Computed values

Compound & Symmetry & Functional & Result & lab value \\
\hline
NiAs-type PtSb & #194 & DFT-r2SCAN & formation energy -0.43 eV/atom & formation enthalpy -105 kJ/mol (298.15 K, direct synthesis calorimetry) \\
Sn$_2$TeI$_2$ & #166 & rev-vdW-DF2 & density 5.48 g/cm3; energy relative to competing phases 13 meV per atom & - \\
ZnAl & #166 & r²SCAN, for the best-conducting or the mean polarisation & ħω_p of the lowest plasmon (most conductive polarisation or polarisation average) 14.60 eV & - \\
InAlTeO6 & P312 & DFT-HSE06 & cell volume per atom 10.5 Å³/atom & - \\